Q: What does GGA-PBEsol give for monoclinic AgAlSe2O8 in C2/m?
A: The mean atomic volume is 13.1 A^3/atom.

Q: What does LDA give for L12 HfIr3?
A: The mean atomic volume is 14.8 A^3/atom.
When HfIr3 (Pm-3m) is measured, the volume is 15.23 Å³/atom (diffraction).

Q: What does r2SCAN+D3(BJ)-ATM+SOC give for rhombohedral RbAg2RhF6 in R-3 ((11-20) in-plane biaxial strain of +0.8%)?
A: The mean atomic volume is 16.4 A^3/atom.

Task: estimate the SevenNet-0 (machine-learned potential) result for CaAl2Si2-type BaMg2As2 in P-3m1.
Answer: mean atomic volume 27.7 A^3/atom